Experiment gives AuKO8S2 (C2/c) a volume of 13.87 Å³/atom (diffraction). MACE-MPA-0 (machine-learned potential) gives AuKO8S2 (space group P-1) an average volume per atom of 16.1 Å³/atom.
MACE-MPA-0 (machine-learned potential) predicts that CuMnZn6 (space group Fm-3m) (remark: not the ground state) has a longitudinal wave speed cL in a polycrystal of 4.249 km s⁻¹, a transverse sound velocity vt of the polycrystalline aggregate of 2.181 km s⁻¹ and a Debye temperature from elastic constants of 302.4 K.
PET-OMat-S+D3(BJ) (machine-learned potential) predicts that YAuOS (space group Cmme) (-1% biaxial strain in the (001) plane) has an E(ε) − E(0) of 2.038 meV atom⁻¹ and an average in-plane stress (tensile positive) of -1.917 GPa.
DFT-HSE06 predicts that Al6Si5 (space group R-3c) (+2% uniaxial strain along [0001]) has a computed energy band gap of 0.88 eV.